Computed values

Q: What does G₀W₀@r²SCAN give for Y₂ZnN₂S (#166)?
A: The least direct gap by G0W0 from r2SCAN is 3.70 eV and the excess of the least direct gap over the band gap by G0W0 from r2SCAN is 0.29 eV.

Q: What does G₀W₀@r²SCAN give for LiZrPdTl (#216) (start: r²SCAN)?
A: The least direct gap by G0W0 from r2SCAN is 1.52 eV and the excess of the least direct gap over the band gap by G0W0 from r2SCAN is 0.73 eV.

Task: estimate the G₀W₀@r²SCAN result for RbGeBr₃ (#160) (start: r²SCAN).
Answer: least direct gap by G0W0 from r2SCAN 1.86 eV and excess of the least direct gap over the band gap by G0W0 from r2SCAN 0.00 eV

Task: estimate the G₀W₀@r²SCAN result for Sr₂Cd₃O₅ (#160) (start: r²SCAN).
Answer: least direct gap by G0W0 from r2SCAN 2.16 eV and excess of the least direct gap over the band gap by G0W0 from r2SCAN 0.00 eV

Q: What does G₀W₀@r²SCAN give for KBaNbO₄ (#129) (start: r²SCAN)?
A: The least direct gap by G0W0 from r2SCAN is 3.62 eV and the excess of the least direct gap over the band gap by G0W0 from r2SCAN is 0.23 eV.

Task: estimate the G₀W₀@r²SCAN result for KP₇ (#11) (start: r²SCAN).
Answer: least direct gap by G0W0 from r2SCAN 2.60 eV and excess of the least direct gap over the band gap by G0W0 from r2SCAN 0.04 eV

Task: estimate the G₀W₀@r²SCAN result for PdBrCl (#156).
Answer: least direct gap by G0W0 from r2SCAN 2.31 eV and excess of the least direct gap over the band gap by G0W0 from r2SCAN 0.06 eV

Task: estimate the G₀W₀@r²SCAN result for K₂AuSb (#63) (start: r²SCAN).
Answer: least direct gap by G0W0 from r2SCAN 2.00 eV and excess of the least direct gap over the band gap by G0W0 from r2SCAN 0.12 eV

Task: estimate the G₀W₀@r²SCAN result for CsV₃O₆(SeO₃)(TeO₃) (#173) (start: r²SCAN).
Answer: least direct gap by G0W0 from r2SCAN 4.38 eV and excess of the least direct gap over the band gap by G0W0 from r2SCAN 0.00 eV

Q: What does G₀W₀@r²SCAN give for vacancy-ordered double perovskite Rb2HfCl6 (Fm-3m) (start: r²SCAN)?
A: The least direct gap by G0W0 from r2SCAN is 7.07 eV and the excess of the least direct gap over the band gap by G0W0 from r2SCAN is 0.00 eV.

Task: estimate the G₀W₀@r²SCAN result for CaSb₂O₆ (#150).
Answer: least direct gap by G0W0 from r2SCAN 4.51 eV and excess of the least direct gap over the band gap by G0W0 from r2SCAN 0.05 eV

Task: estimate the G₀W₀@r²SCAN result for InS (C2/m) (start: r²SCAN).
Answer: least direct gap by G0W0 from r2SCAN 2.28 eV and excess of the least direct gap over the band gap by G0W0 from r2SCAN 0.70 eV
Experiment gives InS (Pnnm) a smallest direct gap of 2.44 eV (single crystal, 300 K, optical measurements).